Simulation summary

rocksalt ScSb by PBE -> ρ_calc 5.452 g cm⁻³, nearest-neighbor distance averaged over all atoms 2.939 Å, a 5.878 Å, ⟨d⟩ from the Sb site to its 6 NNs 2.939 Å [measured: a = 5.86 Å (rock-salt)]
CoCu in Pmmn by PBEsol -> ρ_calc 9.373 g cm⁻³, nearest-neighbor distance averaged over all atoms 2.423 Å, a 2.486 Å, lattice parameter b 3.477 Å, cell parameter along the c axis 5.021 Å, ⟨d⟩ from the Cu site to its 8 NNs 2.476 Å
BaAl2HfO6 in P4/mmm by PBE -> ρ_calc 7.214 g cm⁻³, nearest-neighbor distance averaged over all atoms 2.011 Å, a 3.775 Å, cell parameter along the c axis 7.524 Å, ⟨d⟩ from the Ba site to its 12 NNs 2.814 Å
Na6SbAsO8 in P23 by r2SCAN -> ρ_calc 3.348 g cm⁻³, nearest-neighbor distance averaged over all atoms 1.990 Å, a 6.122 Å, ⟨d⟩ from the Na site to its 4 NNs 2.327 Å
Pt2Pd3Ge2Si3 in P3m1 by PBEsol -> ρ_calc 9.390 g cm⁻³, nearest-neighbor distance averaged over all atoms 2.450 Å, a 3.684 Å, cell parameter along the c axis 14.13 Å, mean first-shell distance at the Pd site 2.600 Å
MgCdSe2 in Pmn21 by PBEsol -> ρ_calc 4.505 g cm⁻³, nearest-neighbor distance averaged over all atoms 2.586 Å
Ba3HfZrSnO9 in Amm2 by PBE -> ρ_calc 7.020 g cm⁻³, nearest-neighbor distance averaged over all atoms 2.269 Å, a 4.220 Å, lattice parameter b 5.941 Å, cell parameter along the c axis 17.82 Å, ⟨d⟩ from the Hf site to its 6 NNs 2.098 Å
Sc2NbSbO8 in Cm by r2SCAN -> ρ_calc 4.371 g cm⁻³, nearest-neighbor distance averaged over all atoms 1.941 Å, a 12.93 Å, lattice parameter b 3.912 Å, cell parameter along the c axis 6.800 Å, lattice parameter β (conventional cell) 107.2 °
BiTe in Fm-3m by PBE+D3(BJ) -> ρ_calc 8.499 g cm⁻³, nearest-neighbor distance averaged over all atoms 3.204 Å, a 6.407 Å, closest interatomic contact involving bismuth 3.204 Å [measured: a = 6.47 Å (halite, 298 K); BiTe (tsumoite, P-3m1): density 8.23 g/cm³]
Tl2SeBr6 in Fm-3m by r2SCAN -> ρ_calc 5.655 g cm⁻³, nearest-neighbor distance averaged over all atoms 2.824 Å, a 10.43 Å, ⟨d⟩ from the Tl site to its 12 NNs 3.689 Å
CuAlSSe in Cc by PBEsol -> ρ_calc 4.244 g cm⁻³, nearest-neighbor distance averaged over all atoms 2.303 Å, a 7.660 Å, lattice parameter b 7.660 Å, cell parameter along the c axis 6.575 Å, lattice parameter β (conventional cell) 125.2 °
delta-CsPbI3 in Pnma by PBEsol -> ρ_calc 5.511 g cm⁻³, nearest-neighbor distance averaged over all atoms 3.291 Å, a 10.38 Å, lattice parameter b 4.754 Å, cell parameter along the c axis 17.60 Å, mean first-shell distance at the I site 3.222 Å [measured: a = 8.864, b = 12.484, c = 8.578 Å (295 K, diffraction, on the paper's own axes)]
MgYAuPb in F-43m, biaxially strained by +1% in the (001) plane by PBE -> ρ_calc 9.045 g cm⁻³, nearest-neighbor distance averaged over all atoms 3.137 Å, minimum first-shell coordination distance d_min of Y 3.137 Å, maximum distance from Y to its first-shell neighbors 3.137 Å, lattice strain perpendicular to the (001) planes -1.427 %
WMoTe4 in P-3m1 by rev-vdW-DF2 -> ρ_calc 8.602 g cm⁻³, nearest-neighbor distance averaged over all atoms 2.734 Å, a 3.535 Å, cell parameter along the c axis 28.19 Å, ⟨d⟩ from the Te site to its 3 NNs 2.734 Å
ordered Cd0.75Zn0.25Se in Pmc2_1 by r2SCAN -> ρ_calc 5.478 g cm⁻³, nearest-neighbor distance averaged over all atoms 2.554 Å, a 8.528 Å, lattice parameter b 7.363 Å, cell parameter along the c axis 6.937 Å
In3PAs2 in P3m1 by PBE -> ρ_calc 5.091 g cm⁻³, nearest-neighbor distance averaged over all atoms 2.629 Å, a 4.321 Å, cell parameter along the c axis 10.59 Å, ⟨d⟩ from the In site to its 4 NNs 2.647 Å
vacancy-ordered double perovskite Cs2PtCl6 by PBEsol -> ρ_calc 4.221 g cm⁻³, nearest-neighbor distance averaged over all atoms 2.609 Å, a 10.20 Å, ⟨d⟩ from the Cs site to its 12 NNs 3.612 Å [measured: density 4.197 g/cm³, a = 10.215 Å (cubic)]
TiSiO4 in Pmn2_1 by PBEsol -> ρ_calc 4.256 g cm⁻³, nearest-neighbor distance averaged over all atoms 1.824 Å, a 2.807 Å, lattice parameter b 8.892 Å, cell parameter along the c axis 4.375 Å, ⟨d⟩ from the Ti site to its 6 NNs 1.939 Å
B2 AgF, biaxially strained by -2% in the (001) plane by PBEsol -> ρ_calc 8.293 g cm⁻³, nearest-neighbor distance averaged over all atoms 2.547 Å, minimum first-shell coordination distance d_min of F 2.547 Å, maximum distance from F to its first-shell neighbors 2.547 Å, lattice strain perpendicular to the (001) planes 2.744 % [measured: unstrained AgF (rock salt (B1), Fm-3m): density 7.076 g/cm³]
Ta2S5 in Cmmm by r2SCAN -> ρ_calc 4.955 g cm⁻³, nearest-neighbor distance averaged over all atoms 2.377 Å, a 4.820 Å, lattice parameter b 15.36 Å, cell parameter along the c axis 4.728 Å, mean first-shell distance at the S site 2.423 Å
B20 MnSi, biaxially strained by -0.5% in the (001) plane by PBE -> ρ_calc 5.980 g cm⁻³, nearest-neighbor distance averaged over all atoms 2.283 Å, minimum first-shell coordination distance d_min of Si 2.283 Å, maximum distance from Si to its first-shell neighbors 2.802 Å, lattice strain perpendicular to the (001) planes 0.298 % [measured: unstrained MnSi (P213): density 5.9 g/cm³ (288 K)]
Cs2CuAlI6 in P4/mmm by PBE -> ρ_calc 4.738 g cm⁻³, nearest-neighbor distance averaged over all atoms 3.056 Å, a 5.732 Å, cell parameter along the c axis 11.92 Å, mean first-shell distance at the I site 2.840 Å
Mg3GeO4 in Cm by rev-vdW-DF2 -> ρ_calc 4.005 g cm⁻³, nearest-neighbor distance averaged over all atoms 2.019 Å, a 4.284 Å, lattice parameter b 4.220 Å, cell parameter along the c axis 9.798 Å, lattice parameter β (conventional cell) 101.2 °
Fe9NiPtPd in Pm by PBEsol -> ρ_calc 9.941 g cm⁻³, nearest-neighbor distance averaged over all atoms 2.460 Å, a 5.023 Å, lattice parameter b 3.893 Å, cell parameter along the c axis 7.438 Å, lattice parameter β (conventional cell) 97.64 °